We ran r²SCAN on WFeAl4 in P4/mmm and found that its computed band-gap energy is 0.00 eV.
When triclinic CaGe2O5 is calculated with HSE06, the computed band-gap energy is 4.56 eV.
We ran r2SCAN+rVV10 on Cs3Ga2BTe2S4 in P-1 and found that its computed band-gap energy is 2.33 eV.
When Ca16Ti15TeO48 in P1 is calculated with r2SCANh, the computed band-gap energy is 1.83 eV.
We ran HSE06 on Ba4Sr(O2)5 in I4/m and found that its computed band-gap energy is 3.95 eV.
We ran r2SCAN+rVV10 on Cs8PdI6 in P4/mmm and found that its computed band-gap energy is 0.93 eV.
We ran r2SCAN+rVV10 on NaSr2YCu2Zn2 in P-6m2 and found that its computed band-gap energy is 0.00 eV.
We ran r2SCAN+rVV10 on TlZr4Te5 in P3m1 and found that its computed band-gap energy is 0.00 eV.
We ran HSE06 on Li4Ti5O12 in C2/c and found that its computed band-gap energy is 4.43 eV. In the lab, Li4Ti5O12 (alloy, Fd-3m) shows a band gap of 3.14 eV (film, 295 K, spectroscopic ellipsometry).
When aluminum orthotantalate in P2/c is calculated with HSE06, the computed band-gap energy is 5.36 eV.
When BaSr2Mg2Cu2P4 in P-3 is calculated with HSE06, the computed band-gap energy is 1.01 eV.
We ran r²SCAN on Mo3Ge5 in P-4n2 and found that its computed band-gap energy is 0.00 eV.